With PET-MAD-S 1.6 (machine-learned potential), we obtain for rhombohedral K₃Ag₃As₂ (R3̄m) an atomic volume of 28 Å³/atom. Experiment gives K3Ag3As2 (R-3m) a volume of 27.64 Å³/atom (diffraction).

Calculations on AgInTe2 (I-42d) (+1.5% uniaxial strain along [110]) with r²SCAN+rVV10 yield a ΔE vs. the undeformed cell of 0.885 meV/atom and a uniaxial stress (+ tensile, − compressive) of 0.566 GPa.

With r²SCAN+SOC, we obtain for tetragonal Ru₄PdSi₅ (P4/mmm) an atomic volume of 13 Å³/atom.

Calculations on trigonal In₆PAs₅ (P3m1) with PET-MAD-S 1.6+D3(BJ) (machine-learned potential) yield a stiffness matrix element C44 of 22.09 GPa, a Voigt-Reuss-Hill Poisson ratio ν_VRH of 0.306, a Vickers hardness H_V from an empirical formula of 4.010 GPa, a longitudinal sound velocity v_l (polycrystalline) of 4.156 km/s, a polycrystalline shear wave velocity of 2.197 km/s and a θ_D from elastic constants of 242.2 K.

With OFR2, we obtain for monoclinic Mg₃HfZr₅N₃ (Cm) (remark: doubtful: it includes the strain energy of another functional's geometry) a mixing enthalpy with respect to C2/m MgZr₂N and C2/m MgHf₂N of -0.890 meV/atom.

Calculations on monoclinic AlNbO₄ with r2SCAN yield an a-axis lattice constant of 12.13 Å, a lattice constant b of 3.767 Å, a c-axis length of 6.482 Å, a crystallographic density D_x of 4.329 g cm⁻³, a mean nearest-neighbor separation of 1.859 Å and a lattice angle β of the conventional cell of 107.8 deg. Experiment gives it a = 12.156, b = 3.735, c = 6.489 Å (X-ray powder diffraction, on the paper's own axes).

With mBEEF, we obtain for hexagonal AuCuGa₂O₄ (P6̄m2) (remark: doubtful: the cell isn't fully relaxed) an electron band mass of 0.43 m_0.

Calculations on TaPt8 (I4/mmm) (-0.8% uniaxial strain along [100]) with vdW-DF2 yield a calculated bandgap of 0.0 eV.

Calculations on rhombohedral Pb₅Se₄Te (R3̄m) (external pressure of 6 GPa) with PET-MAD-S 1.6 (machine-learned potential) (remark: without LO-TO splitting) yield a maximum zone-center phonon frequency (no LO-TO splitting) of 176 cm⁻¹.

Calculations on tetragonal Ga₂AlBN₄ (P4̄2m) with LDA yield an electron band mass of 0.30 m_0.

Calculations on monoclinic ZrSn₂S₄Se₂ (Cm) (under biaxial strain of +1.5% in the (010) plane) with LDA yield a ΔE vs. the undeformed cell of 2.377 meV/atom and an avg. in-plane stress (+ = tension) of 1.068 GPa.

Calculations on monoclinic WMo (C2/m) with r2SCAN yield an average distance from the W site to its 14 nearest neighbors of 2.918 Å.

With LDA, we obtain for tetragonal ZnScSe₂ (P4/mmm) a density of states within about 0.2 eV of the Fermi energy of 0.404 states/eV per atom and a Fermi velocity averaged over the Fermi surface of 6.483 10⁵ m/s.

With HSE06, we obtain for rhombohedral Ni₄Ag (R3̄m) a density of states within about 0.2 eV of the Fermi energy of 0.285 states/eV per atom, a spin polarization near the Fermi level of -20.89 % and a maximum site-projected spin moment of 1.088 Bohr magnetons.

Calculations on tetragonal HgAlInSe₄ (I4̄) with LDA yield a formation energy of -0.5 eV atom⁻¹.

Calculations on tetragonal TaRhCoZn (I4̄m2) (external pressure of 20 GPa) with HSE06 yield an atomic volume of 13 Å³/atom.

With LDA, we obtain for Y2PdAg (P4/mmm) (-2% biaxial strain in the (110) plane) an atomic volume of 21 Å³/atom.

Calculations on rhombohedral Ga₄AlPAs₄ (R3m) (under biaxial strain of -2.25% in the (0001) plane, other dimensions fixed) with HSEsol yield a calculated lowest direct band-gap energy E_dir of 1.776 eV.

Calculations on monoclinic HfZrTiS₆ (Cm) ([010] axis strained uniaxially by +2.4%) with HSE06+D3(BJ) yield a calculated bandgap of 1.3 eV.

With r²SCAN+D3(BJ), we obtain for 1T-ZrTe₂ a calculated bandgap of 0.0 eV.

Calculations on hexagonal Kr (P6₃/mmc) (external pressure of 3 GPa) with rVV10 (remark: without LO-TO splitting) yield a maximum zone-center phonon frequency (no LO-TO splitting) of 113 cm⁻¹.

With HSE06, we obtain for tetragonal LaTiAu₂Zn (I4̄m2) a formation energy of -0.5 eV atom⁻¹.

With SevenNet-0 (machine-learned potential), we obtain for ScZrSnN (P-6m2) (remark: without LO-TO splitting) a maximum zone-center phonon frequency (no LO-TO splitting) of 425 cm⁻¹.

With MS-PBEl, we obtain for Au3AlGa2O6 (C2/m) a formation energy of -1.3 eV atom⁻¹.

Calculations on Ba3La4S9 (R3) with PBEsol (remark: without LO-TO splitting) yield a maximum zone-center phonon frequency (no LO-TO splitting) of 334 cm⁻¹.

Calculations on InGaAl2P4 (Amm2) with r2SCAN yield a formation energy of -0.6 eV atom⁻¹.

Calculations on orthorhombic Y₂Fe₄Si₃Ge (Amm2) (under biaxial strain of +2.4% in the (001) plane) with MS1 yield a density of states within about 0.2 eV of the Fermi energy of 0.666 states/eV per atom.

Calculations on hexagonal MoP (P6̄m2) ([11̄00] axis strained uniaxially by +2.4%) with PET-MAD-S 1.6 (machine-learned potential) yield a ΔE vs. the undeformed cell of 7.648 meV/atom and a uniaxial stress (+ tensile, − compressive) of 7.006 GPa.

Calculations on trigonal AcScWO₆ (P312) with SevenNet-0+D3(BJ) (machine-learned potential) yield an atomic volume of 15 Å³/atom.

With LC-ωPBE, we obtain for beta-ZnMoO₄ ([001] axis strained uniaxially by -1.5%) a lowest optical phonon frequency at Γ (imaginary shown as negative) of 86.25 cm⁻¹.

With HSEsol+SOC, we obtain for monoclinic ZnGeAsSb (Cc) a calculated lowest direct band-gap energy E_dir of 0.474 eV.

Calculations on tetragonal Sc₄HfZrCo₆ (I4/mmm) with HSEsol yield a calculated bandgap of 0.0 eV.